Calculated properties

Q: What does DFT-PBE give for MoV3Ti2N6 (space group P3m1, no. 156) (at 15 GPa)?
A: The average volume per atom is 8.8 Å³/atom.

Task: estimate the DFT-PBE result for a 2D form of Si2AsP (+1% biaxial strain in its plane) (remark: doubtful).
Answer: ionization potential (IP) 5.64 eV

Q: What does DFT-r2SCAN give for Fe2HgAs4O14 (space group P-1, no. 2)?
A: The max. atomic spin moment ms is 4.180 μB.

Q: What does DFT-PBE give for LiHNb2O6 (space group R3, no. 146) (at 1.5 GPa)?
A: The directionally averaged hole effective mass (harmonic mean) is 1.723 m0.

Task: estimate the MACE-MPA-0 (machine-learned potential) result for InMg2AgSe4 (space group Cm, no. 8).
Answer: VRH shear modulus G 14.20 GPa and aggregate Young's modulus Y (VRH) 38.28 GPa

Task: estimate the DFT-PBEsol result for AgO (space group P42/mmc, no. 131).
Answer: elastic Debye temperature θD 168.6 K

Task: estimate the EAM (force field) result for L1₂-ordered AgPt3.
Answer: average volume per atom 15.1 Å³/atom
When it is measured, the volume is 14.83 Å³/atom (diffraction).

Q: What does DFT (LDA) give for Ti2CaBaO6 (space group Pm, no. 6)?
A: The formation enthalpy is -3.52 eV/atom.

Task: estimate the PBE+D3(BJ) result for Ge2S2SeTe (space group P3m1, no. 156).
Answer: near-Fermi-level density of states (DOS, window half-width ≈ 0.2 eV) 0.408 states/eV per atom

Q: What does DFT-PBEsol give for Ge3Si3N8 (space group Pm, no. 6) (+1.5% uniaxial strain along [100])?
A: The E(ε) − E(0) is 1.975 meV per atom and the tension-positive uniaxial stress is 3.842 GPa.

Q: What does PET-MAD-S 1.6+D3(BJ) (machine-learned potential) give for YCuTe2 (space group P3m1) (+2.4% biaxial strain in the (10-10) plane, other dimensions held)?
A: The lowest ω_opt(Γ) (< 0 if imaginary) is 67.82 cm-1.

Q: What does rev-vdW-DF2 give for ScGeBi3Se7 (space group P3m1, no. 156)?
A: The calculated Eg^dir is 0.605 eV.